Calculated properties

Crystal; Symmetry; System; Method; Result; expt.
B2FeNi; Imma, No. 74; -; DFT-PBEsol; "cell parameter a 2.906 Å; lattice parameter b 2.942 Å; c 14.51 Å; mass per unit volume 7.289 g/cm3; average nearest-neighbor distance ⟨d_NN⟩ 1.934 Å; minimum first-shell distance around B 1.784 Å"; -
FeCoPtNi; Pmmm; +2% biaxial strain in the (001) plane; PET-OMat-S (machine-learned potential); V/N 12.6 Å^3/atom; -
ordered Mg0.25Zn0.75O; P3m1, No. 156; +0.5% biaxial strain in the (0001) plane; rigid-ion Morse (force field); "strain energy per atom 0.298 meV/atom; half-trace of the in-plane stress tensor (compression negative) 0.810 GPa"; -
CdNiO2; R-3m; -; DFT-PBE; "cell parameter a 3.172 Å; c 15.65 Å; mass per unit volume 7.421 g/cm3; average nearest-neighbor distance ⟨d_NN⟩ 2.197 Å; minimum first-shell distance around Ni 2.141 Å; maximum first-shell Ni–neighbour separation r_max 2.141 Å"; -
c-boron monophosphide; -; -; DFT-HSE06; calculated direct gap E_g,dir 4.306 eV; BP (F-43m): smallest direct gap 4.25 eV (film, photo- and electroreflectance)
Fe2Co3Pt; Cmmm; +0.8% biaxial strain in the (100) plane; DFT-PBEsol; V/N 11.8 Å^3/atom; -
AlBiFe2O6; R3, No. 146; +1.5% uniaxial strain along [0001]; DFT-PBEsol; V/N 10.9 Å^3/atom; -
AlBSb2; -; 2D sheet; HSE06@PBE; calculated VBM–CBM gap 1.41 eV; -
Re4SSeTe6; P3m1, No. 156; -; DFT (LDA); calculated VBM–CBM gap 0.00 eV; -
4H-zinc(II) sulfide; -; -2.25% biaxial strain in the (0001) plane; DFT-PBE; V/N 19.5 Å^3/atom; unstrained ZnS (4-layer polytype, P63mc): volume 19.81 Å³/atom (diffraction)
CdGe2MgO6; R3, No. 146; -; DFT (LDA); calculated direct gap E_g,dir 2.562 eV; -
Zr3Ti3In2C2; P4mm; -; SevenNet-l3i5 (machine-learned potential); enthalpy of formation -0.57 eV atom⁻¹; -